Computed values

rock-salt ZnO in #225, (001)-oriented surface, thickness t = 6.5 Å; LDA; calculated band gap: 0.65 eV [experiment: ZnO (phase not stated): band gap = 3.4 eV (intrinsic, undoped)]
orthorhombic NiPtCoMn in #25, (110)-oriented surface, thickness t = 6.4 Å; PBEsol; density of states within about 0.2 eV of the Fermi level: 1.152 states/eV per atom; spin polarisation near the Fermi level: -43.10 %; largest spin moment on one atom: 3.684 μB
monoclinic CoAs2, (010)-oriented surface, thickness t = 11.6 Å; PBEsol; surface energy: 1.49 J/m²
orthorhombic Al3P2As in #44; HSE06; calculated smallest direct gap: 2.291 eV
alpha-FeNaO2, (11-20)-oriented surface, thickness t = 7.6 Å; r2SCAN (remark: not the ground state); electron affinity: 3.35 eV
CrB-type CaSi in Cmcm, (001) surface, 9.7 Å film; PBEsol; mean distance to the nearest neighbour: 2.731 Å; distance between the film's outermost nuclei: 8.188 Å; shortest distance between two atoms: 2.368 Å
cubic PtMnAs in #216, (110)-oriented surface, thickness t = 8.4 Å; PBEsol; net moment: 1.33 μB per atom
monoclinic Cu3Pt in #12; PBEsol; lattice constant a: 8.550 Å; lattice constant b: 2.715 Å; lattice constant c: 4.371 Å; density: 12.95 g/cm³; mean distance to the nearest neighbour: 2.540 Å; β of the conventional cell: 102.9 °
Cu, neutral point defect V_Cu, vs. pure elements, 27 atoms/cell; GFN1-xTB (tight binding); defect formation energy: 0.18 eV [experiment: Cu (fcc, Fm-3m): vacancy formation energy = 1.29 eV]
orthorhombic MoWSe4 in #59, 2D sheet, number of layers: 2; PBE; electron affinity: 3.84 eV
In4PAs2Sb in Pmm2; LDA; volume: 27.9 Å³ per atom
fergusonite NbYO4; PBEsol; bulk modulus: 154 GPa
ScIn3Al2N6 in P3m1, neutral N vacancy (next to 1 In and 3 Sc), 36-atom cell, from the pure elements; PBE; defect formation energy: 2.89 eV
rhombohedral InSe in #160; PET-OMAD-S+D3(BJ) (machine-learned potential); energy of formation: -0.43 eV per atom [experiment: formation enthalpy = -118 kJ/mol (rhombohedral, 298 K)]
SnGeO4 in Cmmm, (010) surface, 13.1 Å film; HSE06@PBE; calculated band gap: 2.52 eV
orthorhombic SnCuNi2 in #40, (100)-oriented surface, thickness t = 4.2 Å; PBEsol (remark: doubtful); density of states within about 0.2 eV of the Fermi level: 0.627 states/eV per atom
3R-InAgO2; PBE; lattice constant a: 3.340 Å; lattice constant c: 19.09 Å; density: 6.882 g/cm³; mean distance to the nearest neighbour: 2.127 Å; shortest distance between two atoms: 2.098 Å [experiment: a = 3.276, c = 18.875 Å (3-layer polytype, powder X-ray diffraction)]
NaCl-type LiH, (110)-oriented surface, thickness t = 8.5 Å; PBE; ionization potential: 4.41 eV
tetragonal Cu2OSe in #115; MACE-MPA-0 (machine-learned potential); shear modulus (Hill average): 9.17 GPa; Young's modulus (Hill average): 26.46 GPa; elastic constant C11: 100.6 GPa; elastic constant C12: 49.91 GPa; elastic constant C13: 64.47 GPa; elastic constant C33: 147.8 GPa
zinc-blende BeSe in #216; PBE0@PBE; calculated band gap: 4.11 eV [experiment: band gap = 4.3 eV (adamantine, 300 K)]
2H-MoTe2; rev-vdW-DF2; lattice constant a: 3.549 Å; lattice constant c: 14.10 Å; density: 7.582 g/cm³; mean distance to the nearest neighbour: 2.739 Å; mean spacing of the layers: 7.050 Å [experiment: a = 3.517 Å (trigonal prismatic coordination), density = 7.7 g/cm³ (hexagonal, 298 K)]
monoclinic Ti2ZrHf3N6 in #12; SevenNet-0 (machine-learned potential) (remark: without LO-TO splitting); top optical phonon: 489 cm⁻¹
monoclinic Al4GaInN6 in #8, point defect O_N (site 1 of 6), 1 of 24 replaced; PBEsol; substitution energy: -0.75 eV
ZrTiN in Cmmm, (010) surface, 11.5 Å film; PET-OMAD-S (machine-learned potential); surface energy: 2.35 J/m²